Computed values

With vdW-DF3-opt2, we obtain for Sn4Zn4Te5Se3 (Cmm2) a density of states N(E) averaged over approximately E$_F$ ± 0.4 eV of 0.132 states/eV per atom. With SG4, we obtain for La3PdZn (C2/m) a density of states N(E) averaged over approximately E$_F$ ± 0.2 eV of 0.971 states/eV per atom. Calculations on a (10-10) slab of Mn$_2$Ga$_2$Sn (P-3m1, trigonal) (slab thickness = 3.8 Å) with PBEsol yield a net spin moment of 1.3 μ_B/atom. Calculations on a cadmium dopant on a silver site (site 2 of 2) in AuAg$_2$GeSe$_4$ (I-4, tetragonal) (1/8 substitution) with AM05 (remark: doubtful: it includes the strain energy of another functional's geometry) yield a substitutional energy of -1.1 eV. Calculations on a neutral zinc-site vacancy (site 1 of 2) in MgIr$_4$Zn$_2$Ga (P4/mmm, tetragonal) (supercell size: 32 atoms, reference: pure elements) with r2SCAN+SOC (remark: doubtful: it includes the strain energy of another functional's geometry) yield a formation enthalpy of 2.7 eV. Calculations on a neutral platinum-on-palladium antisite (site 3 of 7) in PtPd$_{14}$Cu (Amm2, orthorhombic) (48-site supercell) with PBEsol yield a density of states N(E) averaged over approximately E$_F$ ± 0.4 eV of 1.621 states/eV per atom. With HSE06, we obtain for a silver dopant on an arsenic site in Cu$_3$AsS$_4$ (P-43m, cubic) (1/4 substitution) a density of states N(E) averaged over approximately E$_F$ ± 0.4 eV of 0.329 states/eV per atom. Calculations on a (001) slab of NaAlSe$_2$ (C2/m, monoclinic) (slab thickness = 5.6 Å) with HSE06 yield a calculated E$_{gap}$ of 3.3 eV. With HSE06, we obtain for a bismuth dopant on a phosphorus site in chalcopyrite-type zinc tin phosphide (doped with 6.25% bismuth) a calculated widest band gap in the vicinity of the Fermi level of 1.223 eV and a calculated E$_{LUMO}$ − E$_{HOMO}$ of 1.223 eV. Experiment gives undoped ZnSnP2 (chalcopyrite, I-42d) a band gap of 1.6 eV. Calculations on a neutral gallium-on-indium antisite in InGaSe$_3$ (C2/m, monoclinic) (supercell size: 30 atoms, reference: pure elements) with LDA (remark: doubtful: it includes the strain energy of another functional's geometry) yield a formation enthalpy of 0.2 eV. With r2SCAN+D3(BJ), we obtain for a neutral selenium-site vacancy in a sheet of ordered MoS$_{0.5}$Se$_{0.5}$Te (supercell size: 36 atoms, reference: pure elements) a formation enthalpy of 3.0 eV. With PBEsol, we obtain for EuGa$_4$ (I4/mmm, tetragonal) a volume of 20 Å3/atom. Experimentally, it has a volume of 20.94 Å³/atom (diffraction). Calculations on a neutral titanium-site vacancy in AgCrTiS$_4$ (P2/m, monoclinic) (28-site supercell) with r2SCAN+rVV10 yield a net spin magnetic moment per cell of 10.05 μ_B and a maximum atom-resolved spin moment of 2.800 μ_B. With r2SCAN, we obtain for HfMoGe (Pnma, orthorhombic) a density of states N(E) averaged over approximately E$_F$ ± 0.4 eV of 0.416 states/eV per atom. Calculations on PdSnSe$_4$ (C2/m, monoclinic) with SCAN+rVV10 yield a volume of 23 Å3/atom. Calculations on the (100) surface of Pd5In2Ge (Pbam) (11.2 Å film) with v2-sregTM yield a vacuum work function of 4.4 eV.